r2SCAN meta-GGA gives RbBrF6 (R-3m) a volume of 16 Å³/atom.

DFT (PBEsol) predicts that LaYGa2Al2 (P-3m1) has a volume of 22 Å³/atom.

PET-OMAD-S (machine-learned potential) predicts that NbMo4CuAl2 (Pm) has a volume of 15 Å³/atom.

PET-OMAD-S (machine-learned potential) predicts that Hf3ScZn2Al6 (R3m) has a volume of 17 Å³/atom.

PET-OMat-S (machine-learned potential) gives MnSn4Te5 (I4) (remark: not the ground state) a volume of 32 Å³/atom.

DFT (PBEsol) predicts that Co6AlAgCu6 (Pm) has a volume of 12 Å³/atom.

DFT (PBEsol) predicts that MgZnGeSi2O8 (Cm) has a volume of 11 Å³/atom.

DFT (PBEsol) predicts that CsO (Cmce) has a volume of 25 Å³/atom. When CsO (Immm) is measured, the volume is 26.11 Å³/atom (diffraction).

DFT (PBEsol) predicts that Ag8Cu (C2/m) has a volume of 16 Å³/atom.

DFT (PBEsol) gives W3Ir (Pm-3n) a volume of 15 Å³/atom.

r2SCAN meta-GGA predicts that MgNiIn (Pnma) has a volume of 19 Å³/atom.

SevenNet-0 (machine-learned potential) predicts that NbV3O8 (C2/m) has a volume of 13 Å³/atom.